Calculated properties

| Formula | Symmetry | Method | Calculated least direct gap [eV] | measured |
|---|---|---|---|---|
| BaC4O4 | I4/mcm | HSE06 | 4.25 | - |
| Sr2PbO4 | Pbam | HSE06 | 2.83 | optical gap = 1.75 eV (roughly, at room temperature, by diffuse reflectance, on a powder) |